α-nitrogen (N): calculated and measured properties

### Density
| source | value | notes |
|---|---|---|
| r2SCAN+rVV10 | 1.13 g/cm³ | calculated |
| HSE06+D3 | 1.091 g/cm³ | calculated |
| rev-vdW-DF2 | 1.117 g/cm³ | calculated |
| expt. | 1.026 g/cm³ | solid, solid at low temperature |

### Lattice constant a
| source | value | notes |
|---|---|---|
| HSE06+D3 | 5.545 Å | calculated |
| rev-vdW-DF2 | 5.503 Å | calculated |
| expt. | 5.659 Å | α-N, 4.2 K |
| expt. | 5.66 Å | α, 15 K |

### Highest zone-center phonon (calculated without LO-TO splitting)
| source | value | notes |
|---|---|---|
| vdW-DF-cx | 2259 cm⁻¹ | calculated |
| MACE-MPA-0+D3(BJ) (machine-learned potential) | 2418 cm⁻¹ | calculated |
| rVV10 | 2320 cm⁻¹ | calculated |
| vdW-DF3-opt1 | 2332 cm⁻¹ | calculated |
| rev-vdW-DF2 | 2325 cm⁻¹ | calculated |
| SevenNet-0+D3(BJ) (machine-learned potential) | 2424 cm⁻¹ | calculated |
| r2SCAN+rVV10 | 2414 cm⁻¹ | calculated |
| HSE06+D3 | 2557 cm⁻¹ | calculated |
| DFT (LDA) | 2401 cm⁻¹ | calculated |
| r2SCAN+D3(BJ) | 2416 cm⁻¹ | calculated |
| PBEsol+D3(BJ) | 2356 cm⁻¹ | calculated |
| expt. | 2328 cm⁻¹ | Raman |

### Electronic dielectric constant
| source | value | notes |
|---|---|---|
| r2SCAN+rVV10 shifted to the HSE06 gap | 1.82 | calculated |
| expt. | 1.51 | 11 K, THz pulsed spectroscopy and FTIR |

### Cohesive energy
| source | value | notes |
|---|---|---|
| r2SCAN+rVV10 | 4.84 eV/atom | calculated |
| expt. | 4.91 eV per atom | solid, atomization enthalpy at 0 K |
| expt. | 4.92 eV per atom | cubic |